First-principles data

crystal, space group, system, method, result, experiment
ZnP2, "Pna21, No. 33", -, HSEsol+SOC, calculated smallest direct gap 2.492 eV; shear modulus (Hill average) 47.67 GPa; Young's modulus (Hill average) 119.4 GPa; Poisson's ratio (Hill average) 0.252; longitudinal speed of sound in a polycrystal 6.297 km/s; transverse speed of sound in a polycrystal 3.624 km/s, "ZnP2 (P41212): smallest direct gap = 2.46 eV (optical spectra), shear modulus = 39.3 GPa (single crystal, ultrasonic velocities)"
HfS2, "R-3m, No. 166", "+1% uniaxial strain along [0001], other dimensions held", SG4, calculated smallest direct gap 2.011 eV, -